Computed values

CHGNet 0.3.0 (machine-learned potential) gives Cd5O6Zn (space group P-3m1) ((0001)-plane biaxial strain: +1.5%) a V/N of 13.2 Å^3/atom.
DFT (PBE) gives BiIn2GaS6 (space group R3) a me* of 0.80 m₀.
PW91 gives HgP6Sn3Zn2 (space group P-4m2) a V/N of 24.6 Å^3/atom.
PBE+D3(BJ) gives graphane (CH) (space group P-3m1) (+4.5% shear deformation between [11-20] and [1-100]) an elastic strain energy of 10.16 meV/atom and a shear stress of 11.42 GPa.
DFT (PBEsol) gives GaN6Sc2Y3 (space group Cm) a me* of 0.21 m₀.
optB86b-vdW gives Al3Co6TaTi2 (space group Pmm2) ((001)-plane biaxial strain: +0.5%) a net magnetization of 0.03 Bohr magnetons per atom.
In the lab, Sb2Se3 (Pnma) shows a formation enthalpy of -128.7 kJ/mol (298.15 K, weighted average of two determinations, calorimetry). MACE-MPA-0 (machine-learned potential) gives Sb2Se3 (space group C2/m) (remark: doubtful: it includes the strain energy of another functional's geometry) a formation energy of -0.20 eV/atom.
When unstrained ZnS (2H, P63mc) is measured, the band gap is 3.91 eV (2 K, gap at Gamma). HSE06@PBE gives wurtzite zinc sulphide (space group P63mc) ((0001)-plane biaxial strain: +2.4%) a calculated min. direct gap of 3.016 eV.
PW91 predicts that NbO6SnSr2 (space group P4/m) (remark: doubtful: it includes the strain energy of another functional's geometry) has a formation energy of -2.59 eV/atom.
DFT (PBE) gives ordered Ge0.75Si0.25O2 (space group P2/m) (-0.8% uniaxial strain parallel to [001]) a V/N of 9.3 Å^3/atom.
When unstrained Co (fcc, Fm-3m) is measured, the saturation moment per atom is 1.7 μB (bulk phase value). DFT (PBE) gives Co (space group Fm-3m) (-0.75% uniaxial strain along [111]) a net magnetization of 1.66 Bohr magnetons per atom.
As measured, AuMgSn (F-43m) at ambient pressure has a volume of 21.95 Å³/atom (diffraction). PBE+D3(BJ) predicts that half-Heusler AuMgSn (at p = 4.5 GPa) has a V/N of 21.3 Å^3/atom.
rev-vdW-DF2 gives C3GeSn4 (space group P3m1) a volumetric mass density of 6.377 g/cm3, an average nearest-neighbor distance ⟨dNN⟩ of 2.263 Å, a length of lattice vector a of 3.702 Å, a unit-cell edge length c of 12.81 Å and an average distance from the Sn site to its first coordination shell of 2.238 Å.
In experiments on SiO2 (P3221), the C33 is 107.2 GPa (α-quartz, 298 K, constant electric field), the C44 is 58.65 GPa (α-quartz, single crystal, 298 K), the Poisson's ratio is 0.078 (α-quartz, single crystal, 298 K, adiabatic, isotropic average from single-crystal data), the longitudinal speed of sound is 6.05 km/s (α-quartz, 298 K), the transverse speed of sound is 4.09 km/s (295 K, Voigt-Reuss-Hill average of measured elastic constants) and the Debye temperature is 560 K (quartz, single crystal, low-temperature limit). DFT (PBE) predicts that quartz (silicon dioxide) (space group P3221) has a stiffness matrix element C33 of 89.46 GPa, a stiffness matrix element C44 of 52.00 GPa, a ν_VRH of 0.038, a vL (polycrystal) of 5.906 km/s, a transverse sound velocity vt of the polycrystalline aggregate of 4.093 km/s and a Debye temperature from elastic constants of 558.2 K.
In experiments on WN (P-6m2), the volume is 10.23 Å³/atom (diffraction). DFT (r2SCAN) predicts that WN (tungsten mononitride) (space group P63mc) has a V/N of 11.7 Å^3/atom.
MACE-MPA-0 (machine-learned potential) gives C5Si7 (space group P3m1) a Hill-averaged shear modulus GH of 92.13 GPa, a VRH Young's modulus of 225.9 GPa, a stiffness matrix element C11 of 262.4 GPa, a stiffness matrix element C12 of 74.25 GPa, a stiffness matrix element C13 of 61.61 GPa and a stiffness matrix element C33 of 320.9 GPa.